formula	symmetry	case	functional	computed Eg [eV]	lab value
(010)-oriented orthorhombic LuSeO₃Cl surface	Pnma	10.2-Å-thick slab	EV93	4.55	-
monoclinic Pd₃AsSe	C2/m	-	HSEsol	0.00	-
(11-20)-oriented trigonal Zr₂Pd₃NiAl₂ surface	P3m1	8.4-Å-thick slab	HSE06	0.00	-
Cr2Al3	P4132	(001) surface, 8.1 Å film	PBEsol+DMFT	0.00	-
(110)-oriented tetragonal V₄MoPt₅ surface	P4/mmm	7.6-Å-thick slab	HSE12	0.00	-
orthorhombic LaYAu₂Ge₂	Imm2	-	HSE06	0.00	-
rhombohedral zirconium disulfide	R-3m	sheet, 2 monolayers	HISS	2.30	bulk ZrS2 (1T, P-3m1): band gap = 1.7 eV
orthorhombic RbBa₂TaO₅	Immm	-	PBEsol	3.37	-
tetragonal Nb₂FePd	P4/mmm	-	HISS	0.00	-
(11-20)-oriented trigonal Rh₃Zn₂Sb surface	P-3m1	8.7-Å-thick slab	HSE06	0.00	-
SiTe	R-3m	-	r2SCAN-L	0.00	SiTe (amorphous): optical gap = 1.24 eV (mobility edge to mobility edge transition, pump-probe reflectivity)
(010)-oriented orthorhombic IrSbS surface	Pca2₁	18.1-Å-thick slab	r2SCAN	0.45	-
(101)-oriented α-tellurium dioxide surface	-	12.2-Å-thick slab	HSE06	3.69	bulk TeO2 (P41212): band gap = 3.58 eV (powder, 295 K, diffuse reflectance)
(110)-oriented orthorhombic Ca₂CdAs₂ surface	Cmc2₁	12.4-Å-thick slab	LDA	0.68	bulk Ca2CdAs2 (Cmc21): band gap = 1.0 eV (UV/vis absorption)
In3Al2P3As2	Imm2	(100) surface, 8.2 Å film	SCAN+rVV10	1.34	-
(010)-oriented monoclinic Ga₃P₂As surface	Cc	5.8-Å-thick slab	HISS	1.29	-